According to DFT-r2SCAN, PbRh2O4 in No. 11 (temperature: 300) has a max. principal κ_L (300 K, BTE, r2SCAN) of 19.06 W/mK, an average LTC at room temperature excluding isotope scattering, from r2SCAN Boltzmann transport calculations of 13.22 W/mK, a 4-phonon to total scattering rate ratio for heat-carrying modes (phonon BTE, r2SCAN, 300 K) of 7.1 %, a cutoff MFP giving half of the total lattice thermal conductivity at room temperature by the BTE with the r2SCAN meta-GGA of 20.6 nm, an a-axis lattice thermal conductivity at room temperature (r2SCAN, phonon BTE) of 17.76 W/mK and a κ_L along b at room temperature (r2SCAN, phonon BTE) of 19.06 W/mK.
According to DFT-HSE06, R-Nb2O5 (temperature: 300) has a κ_L,c (300 K, BTE, HSE06) of 10.65 W/mK. Experiment gives Nb2O5 (amorphous) a thermal conductivity of 1.1 W/(m K) (film, 298 K, after heating to 500 C, picosecond thermoreflectance).
According to DFT-HSE06, Na3CrF6 in No. 14 (remark: the magnetic order is undecided) has a highest magnetic moment on any atom of 2.42 Bohr magnetons, a volume magnetization μ_0M of 0.28 T and an energy of the lowest non-ferromagnetic order relative to the ferromagnetic state of 0.0 meV per magnetic atom.
At the r2SCAN+rVV10 level, Al2SeS2 in No. 156 (temperature: 300) shows a max. principal κ_L (300 K, BTE, r2SCAN) of 9.41 W/mK, an average LTC at room temperature excluding isotope scattering, from r2SCAN Boltzmann transport calculations of 7.09 W/mK, a 4-phonon to total scattering rate ratio for heat-carrying modes (phonon BTE, r2SCAN, 300 K) of 6.5 %, a cutoff MFP giving half of the total lattice thermal conductivity at room temperature by the BTE with the r2SCAN meta-GGA of 26.5 nm, an a-axis lattice thermal conductivity at room temperature (r2SCAN, phonon BTE) of 9.41 W/mK and a κ_L along b at room temperature (r2SCAN, phonon BTE) of 9.41 W/mK.
According to DFT-HSE06, Cu2BeGeS4 in I-42m has a magnetic moment of 0.0 μB/atom.
According to DFT-r2SCAN, the (101) surface of V3AlH in P42/mnm has a workfunction of 4.2 eV.
At the DFT-r2SCAN level, Ta8MoGa2Sn in C2/c shows a bulk modulus of 189 GPa.
According to DFT-r2SCAN, layered LiNbO2 has a bulk modulus of 167 GPa.
At the DFT-r2SCAN level, Zr6RuOs2 in I4/mmm shows an E_form of -0.4 eV atom⁻¹.
At the DFT-r2SCAN level, TiTaC2 in No. 123 shows an average volume per atom of 11 Å³ per atom.
At the DFT-r2SCAN level, Ti4CN2 in No. 65 shows a crystal density of 5.02 g cm⁻³, a decomposition energy (negative if stable) of 0 meV per atom, a cohesive energy of 6.64 eV atom⁻¹ and a Fermi-level density of states of 0.32 per eV per atom.
According to r2SCAN+rVV10, NiAs-type MgSe in P63/mmc has an average volume per atom of 20 Å³ per atom.
According to DFT-HSE06, Ga2AlN3 in P3m1 has a calculated band gap of 3.0 eV. Experiment gives Ga2AlN3 (alloy, P63mc) a band gap of 4.09 eV (film, photoluminescence peak).
At the HSE06 with independent particles level, post-perovskite Fe2O3 in No. 63 (wavelength: 193) shows an α_HSE06(193 nm) of 98.38 per μm and an independent-particle optical dielectric constant from the HSE06 band structure of 5.88. In the lab, Fe2O3 (α, R-3c) shows an electronic permittivity of 6.7 (along c, 298 K, infrared-active phonon modes).
According to r2SCANh, LaHfTaO6 in Pna21 has an average volume per atom of 13 Å³ per atom.
According to r2SCAN+U, CoAl(BO3)2 in No. 13 has a magnetic moment of 0.0 μB/atom.
At the r2SCAN+rVV10 level, ordered Sb2Se2.25S0.75 in No. 2 shows a modulus of rigidity (G) of 14 GPa and an E of 35 GPa.
At the DFT-r2SCAN level, Ag6Sn in No. 166 shows an E_form of 0.0 eV atom⁻¹.
At the DFT-r2SCAN level, YBiGaAlO6 in No. 4 shows an E_form of -2.6 eV atom⁻¹.
According to DFT-r2SCAN, Mg2ZrN2 in No. 164 has a ρ(300 K) for 8 nm × 8 nm wire (r2SCAN, SOC-corrected where applicable) of 25.0 μΩ-cm, a Drude relaxation time at room temperature (r2SCAN, with any spin-orbit correction) of 18.3 fs, an electrical resistivity due to phonon scattering at 77 K in the Ziman approximation, using r2SCAN with any correction for spin-orbit interaction of 1.01 μΩ-cm, a plasma energy ħω_p calculated with r2SCAN, including any SOC shift of 4.01 eV, a (1/ρ)(dρ/dT) of the phonon-limited resistivity at room temperature in r2SCAN with any SOC correction of 0.471 % per K and a maximum-to-minimum directional resistivity ratio from r2SCAN with any spin-orbit coupling correction of 6.84.
At the r2SCAN+rVV10 level, K3SbSeS3 in No. 161 shows a crystal density of 2.95 g cm⁻³, a decomposition energy (negative if stable) of 0 meV per atom and a cohesive energy of 3.25 eV atom⁻¹.
According to r2SCAN+rVV10, NiPSe in No. 60 has a calculated band gap of 0.4 eV.
At the DFT-r2SCAN level, Fe3Co4Si in No. 229 shows a modulus of rigidity (G) of 120 GPa and an E of 302 GPa.
At the ensemble Monte Carlo (on r2SCAN's valleys corrected by HSE06) level, γ′-GaSe (bands: hse06, direction: fastest, kelvin: 300, field: 100, length: 50) shows an electron mobility parallel to the electric field (Monte Carlo) of 910 cm²/(V s).